formula	symmetry	case	theory	result	experiment
LiBiNi2O6	R3	-	r²SCAN	theoretical density 6.89 g/cm^3; energy above the lowest-energy combination of other phases 95 meV/atom; cohesion energy 4.20 eV/atom	-
half-Heusler TaRhSn	-	-	HSE06	calculated minimum direct energy gap 2.09 eV	-
Cs2PdSe4	C2/m	-	r²SCAN+rVV10	calculated bandgap 1.00 eV	-
Li4NCl	R-3m	-	r²SCAN	theoretical density 1.71 g/cm^3; energy above the lowest-energy combination of other phases -7 meV/atom; cohesion energy 3.07 eV/atom	-
Cs2SiSe4	C2/m	-	DD-RSH-CAM with spin-orbit coupling	calculated bandgap 3.84 eV	-
SnV2O5	Pmmn	-	r²SCAN+rVV10	net magnetic moment μ 0.00 Bohr magnetons per atom	-
RbGaCr2O8	C2/m	-	HSE06	calculated bandgap 3.76 eV	-
NaMn2O3	C2/m	-	r²SCAN	maximum local magnetic moment 4.10 Bohr magnetons; net magnetization 0.00 T; absolute DOS spin polarization at E_F 0.0 %; FM stabilisation energy against the most favourable competing order -46.5 meV per magnetic atom	-
Li2FeF4	Pbam	-	r²SCAN+U	atomic volume 10.7 Å3/atom	-
RbNa(NO3)2	P-6m2	-	r²SCAN	atomic volume 15.4 Å3/atom	-
Rb2LiScBr6	Fm-3m	-	diffusion Monte Carlo on cohesion (with LDA's fixed nodes)	DMC cohesive energy 3.62 eV/atom	-
CuMnOF2	P-1	-	r²SCAN+rVV10	ΔH_f -1.97 eV/atom	-
Mn3Fe3BP2	P-62m	-	PBE	ΔH_f -0.46 eV/atom	-
chalcopyrite silver gallium diselenide	I-42d	-	HSE06	calculated minimum direct energy gap 1.39 eV; theoretical density 5.54 g/cm^3; energy above the lowest-energy combination of other phases -65 meV/atom	band gap = 1.7 eV (optical absorption edge), density = 5.71 g/cm³ (single crystal)
tetragonal diplatinum silicide	-	compare: elements	PBEsol	GGA-PBEsol atomic volume 15.29 Å3/atom; E_form at the PBEsol level -0.749 eV/atom	volume = 15.49 Å³/atom (diffraction), formation enthalpy = -213 kJ/mol, or -0.737 eV/atom (298 K)
Mn2CrTi2N5	R3m	-	r²SCAN+rVV10	atomic volume 10.2 Å3/atom	-